DFT results

At the DFT-HSE06 level, SnAlMg4 (#123) (remark: doubtful: it includes the strain energy of another functional's geometry) shows a formation energy of -0.04 eV per atom.
According to rVV10, W2Mo2S7Se (P3m1) has a formation energy of -0.88 eV per atom.
According to r2SCAN+D3(BJ), MgBaB2O5 (#5) has a formation energy of -2.93 eV per atom.
At the DFT-r2SCAN level, PtSb2 (#225) shows a formation energy of -0.23 eV per atom. Experiment gives PtSb2 (Pa-3) a formation enthalpy of -159.6 kJ/mol (powder, high-temperature direct synthesis calorimetry).
According to AM05, ordered Al0.5In0.5P0.25As0.75 (#12) (remark: doubtful: it includes the strain energy of another functional's geometry) has a formation energy of -0.11 eV per atom.
At the MS-PBEl level, GaAlMn2LaC (#99) shows a formation energy of -0.30 eV per atom.
According to DFT-PBEsol, Pd2InCu3 (P4/mmm) has a formation energy of -0.10 eV per atom.
According to r2SCAN+D3(BJ)-ATM, CsK2TlF4 (Cm) has a formation energy of -2.63 eV per atom.
At the DFT-HSE06 level, SnCa3Te4 (#121) shows a formation energy of -1.18 eV per atom.
According to DFT-r2SCAN, Ru2CaBGe2 (#123) has a formation energy of -0.49 eV per atom.
At the DFT-HSE06 level, SnHgPb2Se4 (#10) shows a formation energy of -0.41 eV per atom.
At the DFT-PBEsol level, SrCaS2O8 (R-3) shows a formation energy of -2.28 eV per atom.
According to PET-MAD-S 1.6 (machine-learned potential), wurtzite-derived Mg2SbN3 (Cmc21) has a formation energy of -0.55 eV per atom.
According to DFT-r2SCAN, AlCd2AgS4 (#121) has a formation energy of -0.88 eV per atom.
According to PET-MAD-S 1.6+D3(BJ) (machine-learned potential), ordered Cs0.2K0.6Rb0.2F (#8) has a formation energy of -2.97 eV per atom.
According to DFT-r2SCAN, InZr2C MAX phase has a formation energy of -0.87 eV per atom.